Simulation summary

RuAl2 (Fddd), +0.5% biaxial strain in the (100) plane by hybrid DFT (HSE06) → cell volume per atom 14 Å^3/atom
ZrTi2CuN (P4/mmm) by DFT-LDA → cell volume per atom 14 Å^3/atom
WS3 (Imma) by HISS → cell volume per atom 19 Å^3/atom
LiTcF6 (#225) by SevenNet-0 (machine-learned potential) → cell volume per atom 15 Å^3/atom
Ba2RuN2 (#139) by MS-B86bl → cell volume per atom 23 Å^3/atom
CaCo2SiSb (#107) by hybrid DFT (HSE06) → cell volume per atom 17 Å^3/atom
ZnAl4As4S (#160) by r2SCAN+rVV10 → cell volume per atom 22 Å^3/atom
Na2LiTaS4 (#111), +1% [100] uniaxial strain by hybrid DFT (HSE06) → cell volume per atom 37 Å^3/atom
CsIO3 (#160) by DFT (r2SCAN) → cell volume per atom 20 Å^3/atom; vs measured: volume = 20.37 Å³/atom (296 K, diffraction)
Zr8Pt2CuNi (#139) by r2SCAN+rVV10 → cell volume per atom 19 Å^3/atom
Ti4PAsBiSb (#10), (001) plane strained biaxially by -3% by HISS+SOC → cell volume per atom 18 Å^3/atom
Y2SiS (#123) by r2SCAN+SOC → cell volume per atom 23 Å^3/atom
NiAgAl2 (R3m) by r2SCAN+rVV10 → cell volume per atom 14 Å^3/atom
RbK2ReO4 (#82), (001) plane strained biaxially by -1.6% by r2SCAN+rVV10 → cell volume per atom 19 Å^3/atom
NaPdO6Br (#149) by SevenNet-0+D3(BJ) (machine-learned potential) → cell volume per atom 13 Å^3/atom
CrB-type VB (Cmcm), +1.2% biaxial strain in the (100) plane by PET-OMAD-S (machine-learned potential) → cell volume per atom 9 Å^3/atom; vs measured: unstrained VB (Cmcm): volume = 9.43 Å³/atom (diffraction)
CaO2 (#63), (001) plane strained biaxially by +1.5% by PET-OMat-S (machine-learned potential) → cell volume per atom 15 Å^3/atom
B2 PdAl (#221) by DFT (r2SCAN) → cell volume per atom 14 Å^3/atom
chalcopyrite CuAlTe2, external pressure of 0.5 GPa by DFT (PBEsol) → cell volume per atom 27 Å^3/atom
Ti2AlC (#160) by MACE-MPA-0 (machine-learned potential) → cell volume per atom 14 Å^3/atom
Li2HgSiS2Se2 (#42) by r2SCAN+SOC → cell volume per atom 22 Å^3/atom
MgMn3OTe3 (#5) by DFT (r2SCAN) → cell volume per atom 25 Å^3/atom
Cd5Be3Se4Te4 (#160) by MACE-MPA-0 (machine-learned potential) → cell volume per atom 28 Å^3/atom
Ag2SnPbBr6 (#8), (001) plane strained biaxially by +1% by DFT (r2SCAN) → cell volume per atom 37 Å^3/atom
Cd3HgZn2Te6 (P3m1) by PET-OMat-S (machine-learned potential) → cell volume per atom 34 Å^3/atom
KAu2PSe4 (#23), external pressure of 3 GPa by DFT (r2SCAN) → cell volume per atom 25 Å^3/atom
NaAl2S3I (#8), (001) plane strained biaxially by -2.25% by MACE-MPA-0 (machine-learned potential) → cell volume per atom 26 Å^3/atom
BaLa (#187) by HSEsol → cell volume per atom 46 Å^3/atom
SrGeF6 (Fm-3m), +1.2% biaxial strain in the (111) plane by r2SCAN+SOC → cell volume per atom 19 Å^3/atom
Sr2AuP (#225) by DFT (r2SCAN) → cell volume per atom 27 Å^3/atom
MgZrRhZn (F-43m) by rSCAN → cell volume per atom 17 Å^3/atom
Cs2PbClBr5 (#107) by AM05 → cell volume per atom 35 Å^3/atom